{"compound": "Se3 Sn1 Tl4", "space_group": "I4/mcm, #140", "method": "r²SCAN+rVV10", "theoretical density [g/cm³]": 8.77, "cohesive energy E_c [eV/atom]": 3.03, "DOS at E_F [per eV per atom]": 0.00, "measured": "Se3 Sn1 Tl4 (tetragonal, P4/ncc): density 8.25 g/cm³ (experimental density)"}
{"compound": "Ag5PS4Cl2", "space_group": "Amm2", "method": "r2SCAN meta-GGA", "magnetic moment [μ_B/atom]": 0.00}
{"compound": "CoF2 (cobalt(II) fluoride)", "space_group": "P-31m, #162", "method": "r²SCAN+U", "volume per atom [A^3/atom]": 11.4, "measured": "CoF2 (P42/mnm): volume 11.68 Å³/atom (293 K, diffraction)"}
{"compound": "K2CrO3", "space_group": "Cmcm", "method": "r2SCAN meta-GGA", "volume per atom [A^3/atom]": 17.9}